When cubic BAs (P = 5 GPa) is calculated with HSE06@PBE, the calculated smallest direct gap is 4.142 eV. Measurements on BAs (zinc blende, F-43m) at ambient pressure find a smallest direct gap of 4.12 eV (300 K, spectroscopic ellipsometry).
We ran HSE06+D3(BJ) on Al3PAs2 in P3m1 (+1% biaxial strain in the (10-10) plane) and found that its calculated smallest direct gap is 2.872 eV.
We ran LDA on CaZnC<sub>2</sub>O<sub>6</sub> in R-3, #148 and found that its calculated smallest direct gap is 4.900 eV.
We ran GGA-PBE on Mg2Si in Fm-3m and found that its calculated smallest direct gap is 1.845 eV. As measured, it has a smallest direct gap of 2.27 eV (antifluorite, E0 transition at k = 0, tentative assignment, electroreflectance).